At the DFT-PBE level, Al3AsSb2 (Imm2) (remark: doubtful) shows an average high-frequency dielectric constant of 11.53.
At the SevenNet-0 (machine-learned potential) level, Ba2SO (P4/mmm) shows a V/N of 28.2 Å3/atom.
According to DFT-r2SCAN, MoSn2 (I4/mmm) has a formation energy from the elements of 0.16 eV/atom.
At the SevenNet-l3i5 (machine-learned potential) level, La2TiRuO6 (P4/mmm) shows a min. optical phonon freq. at Γ (imag. as negative) of -138.1 cm-1.
According to RPBE, LaBiAl2O6 (R32) has a formation energy from the elements of -2.54 eV/atom.
At the DFT-PBE level, wurtzite gallium nitride (P63mc) (under uniaxial strain of +1% in the [11-20] direction, other dimensions fixed) shows an average nearest-neighbor distance of 1.973 Å, a distance from gallium to the closest atom in its first coordination shell of 1.973 Å and a longest Ga bond length in the first coordination shell of 1.980 Å.
At the DFT-PBE level, beta-gallium(III) selenide (-1.5% (100) biaxial strain) shows a V/N of 25.5 Å3/atom. Experiment gives unstrained Ga2Se3 (Cc) a volume of 24.56 Å³/atom (diffraction).
At the DFT-PBEsol level, Ag4SrP2 (R-3m) shows a density ρ of 7.238 g/cm3, an average nearest-neighbor distance of 2.659 Å, a unit-cell edge length a of 4.417 Å, a unit-cell parameter c of 23.67 Å and a d_avg (Ag site to first-shell neighbours) of 2.782 Å.
At the PBE+U level, Na3V3O8 (P-3m1) shows a largest atomic spin magnetic moment of 1.800 μB.
At the DFT-PBE level, ordered AlP0.5As0.5 (Cc) shows a calculated E_g of 1.45 eV.
According to DFT-PBEsol, Zr2HfSnTe8 (P2/m) has a DOS within ~0.4 eV of E_F of 0.421 states/eV per atom.
According to DFT-PBEsol, Be2ZnCd3S6 (P1) has an average electron effective mass of 0.20 m_0.